First-principles data

| crystal | symmetry | case | method | remark | result | experiment |
|---|---|---|---|---|---|---|
| hexagonal Os | P6_3/mmc | +1% biaxial strain in the (11-20) plane | DFT (LDA) | - | V/N 14.0 A^3/atom | unstrained Os (P63/mmc): volume 13.98 Å³/atom (diffraction) |
| cubic BiCsO3 | Pm-3m | - | PW91 | doubtful | electronic density of states near the Fermi level (within about 0.2 eV) 0.666 states/eV per atom | - |
| monoclinic VW3Si8 | P2/m | - | MS2 | - | theoretical bandgap energy 0.00 eV | - |
| Sn2S3Se | P21/m | - | DFT (LDA) | doubtful: it includes the strain energy of another functional's geometry | energy difference ΔE with respect to the P2/m ordered configuration -1.050 meV per atom | - |
| B27 TiSi | - | +1.5% biaxial strain in the (001) plane | optB88-vdW | - | theoretical bandgap energy 0.00 eV | unstrained TiSi (Pnma): band gap 0 eV (metallic, no gap) |
| cubic PbCsF3 | Pm-3m | -1% biaxial strain in the (001) plane | DFT-PBE | - | softest optical mode frequency at q = 0 (negative if unstable) -66.65 1/cm | - |
| KSc3VP4 | P-43m | +2.4% biaxial strain in the (001) plane | DFT-r2SCAN | - | electronic density of states near the Fermi level (within about 0.2 eV) 0.823 states/eV per atom | - |
| rhombohedral ZnCdTe2 | R3m | - | DFT-PBEsol | - | crystallographic density Dx 5.796 g/cm³; average distance from each atom to its closest neighbor 2.676 Å; lattice constant a 4.433 Å; cell length c 21.87 Å; average distance from the Zn site to its 4 nearest neighbors 2.667 Å | - |
| MgCo2SnO6 | Amm2 | - | PBE+U | - | largest local magnetic moment (spin contribution) 2.900 Bohr magnetons | - |
| α-quartz SiO2 | - | - | PW91 | - | formation energy from the elements -2.74 eV per atom | formation enthalpy -911 kJ/mol (α quartz, 298.15 K) |
| rhombohedral MoTiLi2O6 | R3 | - | AM05 | - | directionally averaged hole effective mass (harmonic mean) 1.964 m0 | - |
| NaMgVO4 | Cmcm | - | PET-OMat-S (machine-learned potential) | without LO-TO splitting | maximum zone-center phonon frequency (no LO-TO splitting) 899 1/cm | - |
| Hf3S5Se | - | 2D sheet, +0.75% biaxial strain in its plane | RPBE | - | directionally averaged hole effective mass (harmonic mean) 0.270 m0; E_strain 0.815 meV per atom; average in-plane stress σ2D (+ tensile, − compressive) 0.655 N/m | - |
| monoclinic GaTi2SeS2 | C2 | - | PET-OMat-S (machine-learned potential) | - | G_VRH 33.71 GPa; Young's modulus E in the Hill approximation 86.96 GPa; Γ-point frequency of the computational cell's topmost phonon branch 312.9 1/cm | - |
| Ga3Al3P5As | P3m1 | - | DFT-HSE06 | - | theoretical bandgap energy 1.87 eV | - |
| Zr3O | R32 | -3% uniaxial strain along [11-20], other dimensions held | SevenNet-0 (machine-learned potential) | - | E_strain 7.405 meV per atom; uniaxial stress (+ tensile, − compressive) -4.665 GPa | - |
| orthorhombic Cu3AsS4 | Pmn2_1 | +0.8% biaxial strain in the (001) plane | PET-MAD-S 1.6 (machine-learned potential) | - | V/N 18.4 A^3/atom | unstrained Cu3AsS4 (Pmn21): volume 18.27 Å³/atom (diffraction) |
| SiGe | Imm2 | - | DFT-r2SCAN | - | theoretical bandgap energy 0.21 eV | Si0.5Ge0.5 (alloy, amorphous): optical gap 1.45 eV (film, hydrogenated a-Si,Ge:H, about 50 at.% Ge, glow discharge, Tauc plot) |
| trigonal CrNbCN | P3m1 | - | MACE-MPA-0 (machine-learned potential) | - | C44 119.4 GPa; Poisson's ratio (Hill) 0.302; speed of sound (longitudinal, polycrystalline) 7.437 km s⁻¹; vt (polycrystal) 3.963 km s⁻¹; Debye temperature from elastic wave velocities 616.5 K | - |
| rock-salt HfN | Fm-3m | -3% uniaxial strain along [001] | LAK | without LO-TO splitting | maximum zone-center phonon frequency (no LO-TO splitting) 571 1/cm | - |
| In3Sn | Cmmm | +0.75% biaxial strain in the (010) plane | DFT-PBE | - | maximum first-shell bond length around indium 3.634 Å; ε⊥ (normal to the (010) plane) -0.675 % | - |
| hexagonal PbSrP | P-6m2 | - | DFT-r2SCAN | - | electronic density of states near the Fermi level (within about 0.2 eV) 0.270 states/eV per atom; Fermi-surface average of vF 7.415 10⁵ m/s | - |
| monoclinic V2TiHfN4 | P2/m | +1% biaxial strain in the (001) plane | DFT-PBEsol | - | lattice constant a 5.179 Å; b-axis lattice constant 3.035 Å; cell length c 5.166 Å; crystallographic density Dx 8.367 g/cm³; average distance from each atom to its closest neighbor 2.097 Å; shortest V nearest-neighbour distance 2.071 Å | - |
| trigonal EuGe2 | P-3m1 | - | DFT-PBE | doubtful | electronic density of states near the Fermi level (within about 0.2 eV) 0.385 states/eV per atom; spin polarization P close to the Fermi level 56.33 % | - |